We ran DFT (PBEsol) on ZrTiO$_{4}$ in P$\bar{4}$m2 (on the lattice of HfZrO4) and found that its calculated minimum direct band gap is 2.287 eV. In the lab, unstrained ZrTiO4 (alloy, Pbcn) shows a band gap of 3.65 eV (diffuse reflectance at room temperature).
We ran DFT (PBEsol) on Zn$_{2}$Nb in Fd$\bar{3}$m and found that its lowest zone-center optical phonon frequency (negative if imaginary) is 102.4 1/cm.
We ran DFT (PBEsol) on Sn$_{2}$KCl$_{5}$ in I4/mcm (at 4 GPa) and found that its mean atomic volume is 22.8 Å3/atom.
We ran DFT (PBE) on Ni$_{2}$LaPbS$_{6}$ in Fm$\bar{3}$m and found that its mean atomic volume is 19.2 Å3/atom.